Simulation summary

Task: estimate the DFT-r2SCAN result for GaCoF6 (R-3, rhombohedral).
Answer: largest local spin magnetic moment μ_spin 3.218 Bohr magnetons

Task: estimate the DFT (LDA) result for Sc2ZrPd (P4/mmm, tetragonal) (+1% biaxial strain parallel to (001), zero out-of-plane strain).
Answer: calculated Eg 0.00 eV

Q: What does DFT-PBEsol give for PdPtSi (P4/nmm, tetragonal)?
A: The DOS within ~0.2 eV of EF is 0.281 states/eV per atom.

Task: estimate the DFT-r2SCAN result for Hf5FeZn4 (P4/mmm, tetragonal).
Answer: heat of formation -0.22 eV/atom

Q: What does WC give for In6GaSb7 (R3, rhombohedral) (remark: doubtful: it includes the strain energy of another functional's geometry)?
A: The heat of formation is -0.07 eV/atom.

Q: What does PET-OMat-S (machine-learned potential) give for K4NiO4 (C2/m, monoclinic) (remark: without LO-TO splitting)?
A: The top zone-centre optical mode is 584 1/cm.

Q: What does r2SCAN+rVV10 give for TiTaMoCo (Imm2, orthorhombic)?
A: The volume is 15.2 Å3/atom.

Experimentally, Li2TiF6 (P42/mnm) has a volume of 10.64 Å³/atom (diffraction).
Q: What does DFT-r2SCAN give for trirutile-type lithium hexafluorotitanate?
A: The volume is 10.4 Å3/atom.

Q: What does SevenNet-l3i5 (machine-learned potential) give for BaCeCo2O6 (P4/mmm) (remark: without LO-TO splitting)?
A: The top zone-centre optical mode is 457 1/cm.

Q: What does DFT-HSE06 give for selenium disulphide (SeS2) (P-3m1, trigonal)?
A: The calculated Eg is 1.00 eV.

In experiments on unstrained Fe0.5Ni0.5 (alloy, Fm-3m), the saturation moment per atom is 1.56 μB (single crystal, 300 K, disordered, volume magnetization).
Task: estimate the WC result for L10 FeNi (P4/mmm, tetragonal) (-1.2% [001] uniaxial strain).
Answer: net magnetization 1.59 μB per atom

Q: What does PBEsol+D3(BJ) give for AgZnSeH (R-3m, rhombohedral)?
A: The heat of formation is 0.02 eV/atom.

Q: What does MACE-MPA-0 (machine-learned potential) give for NbIrSi (P-62m, hexagonal)?
A: The polycrystalline shear modulus in the Voigt-Reuss-Hill approximation is 106.3 GPa, the Young's modulus E in the Hill approximation is 280.4 GPa, the elastic constant C11 is 398.2 GPa, the elastic constant C12 is 189.0 GPa, the elastic constant C13 is 205.6 GPa and the elastic constant C33 is 335.0 GPa.

Task: estimate the DFT (LDA) result for SnZnSSe (R3m).
Answer: volume 26.3 Å3/atom

Task: estimate the DFT-PBEsol result for ZrTaCSn (P63mc).
Answer: DOS within ~0.4 eV of EF 0.453 states/eV per atom

Q: What does MEAM (force field) give for A15 V3Pt (Pm-3n, cubic) ((001) biaxial strain, ε = +2%)?
A: The E_strain is 10.34 meV/atom and the half-trace of the in-plane stress tensor (compression negative) is 5.727 GPa.